Simulation summary

ZnCu₂Ni in P4/mmm, -3% uniaxial strain parallel to [001]
functional: PET-OMAD-S (machine-learned potential)
E_strain: 3.503 meV/atom
uniaxial stress (+ tensile, − compressive): -3.102 GPa

Zn₅MgO₆ in P3m1, (0001) in-plane biaxial strain of +1%
functional: CHGNet 0.3.0+D3(BJ) (machine-learned potential)
volume per atom: 12.2 Å^3/atom

tetragonal CdCu₂GeSe₄, (001) in-plane biaxial strain of -2.4%
functional: PBEsol0
computed energy gap: 1.17 eV
expt.: unstrained CdCu2GeSe4 (stannite, I-42m): band gap = 1.29 eV (300 K, indirect)

ordered Sn₀.₂₅Si₀.₇₅C in P4̄3m
functional: r2SCAN
bulk modulus: 201 GPa

NbTa₂HfN₄ in P3m1, P3m1 configuration, 10% heteroatomic pairs
functional: r2SCAN
remark: doubtful: it includes the strain energy of another functional's geometry
heat of formation: -1.39 eV per atom

RhNi2Al3 in P-3m1
functional: LDA
electronic density of states near the Fermi level (within about 0.2 eV): 0.528 states/eV per atom

AuCuSn2 in P-3m1, +3.6% uniaxial strain along [0001]
functional: PBE
computed energy gap: 0.00 eV

TaSi₄C₃Ge₂ in P3m1
functional: GFN1-xTB (tight binding)
electronic density of states near the Fermi level (within about 0.2 eV): 0.402 states/eV per atom

MnP-type FeP in Pnma
functional: PBEsol
remark: not the ground state
cell length a: 5.096 Å
b lattice parameter: 3.007 Å
c: 5.699 Å
volumetric mass density: 6.603 g/cm³
mean nearest-neighbour (NN) spacing: 2.202 Å
shortest Fe–neighbor distance in the first coordination shell: 2.202 Å
expt.: a = 5.197, b = 3.099, c = 5.794 Å (orthorhombic MnP-type, 300 K, Pnma setting, diffraction, on the paper's own axes), density = 6.187 g/cm³ (X-ray)

VTiGe₂Si₂ in C2, [010], [100] shear strain component = +2.4%
functional: LDA
computed energy gap: 0.00 eV

ordered GeS₀.₂₅Te₀.₇₅ in Pm
functional: GLLB-SC
computed lowest direct band-gap energy E_dir: 0.392 eV

wurtzite GaN in P63mc
functional: PBEsol
static dielectric constant: 10.4
expt.: static permittivity = 8.9 (wurtzite, 298 K)

TaLi₂SbO₆ in R3
functional: TPSS
orientationally averaged effective hole mass (harmonic average): 2.140 m_e

AlB7N8 in Fmm2
functional: r2SCAN+D3(BJ)
computed lowest direct band-gap energy E_dir: 4.333 eV

SnSi₅C₆ in Cm, (001) in-plane biaxial strain of +2.4%
functional: r2SCAN
me*: 0.42 m_e

NiCl₂ in P3̄m1
functional: rev-vdW-DF2
heat of formation: -0.76 eV per atom
expt.: NiCl2 (R-3m): formation enthalpy = -305.33 kJ/mol (298.15 K)